DFT results

Formula; Symmetry; System; Functional; Result; expt.
La2TiO5; Pnma; +2.4% uniaxial strain along [100]; r²SCAN; volume per atom 15.6 Å3/atom; unstrained La2TiO5 (Pnma): volume 15.47 Å³/atom (diffraction)
tetragonal Ba2TiSnO6; No. 123; -; GGA-PBE; "ρ_calc 6.476 g/cm^3; average nearest-neighbour interatomic distance 2.185 Å; lattice parameter a 4.106 Å; unit-cell edge length c 8.171 Å; mean bond length between the Ba site and its 12 nearest neighbours 2.899 Å"; -
VTaC2; P4/mmm; -; MACE-MPA-0 (machine-learned potential); volume per atom 10.2 Å3/atom; -
tetragonal TiO2; No. 136; at the lattice parameters of GeO2; DFT-LDA; "lowest zone-center optical phonon frequency (negative if imaginary) -94.88 cm^-1; average ε∞ 7.940; mean long-wavelength refractive index 2.818"; unstrained TiO2 (rutile, P42/mnm): electronic permittivity 7.3 (square of refractive index), refractive index 2.903 (at 589 nm, higher of two principal indices)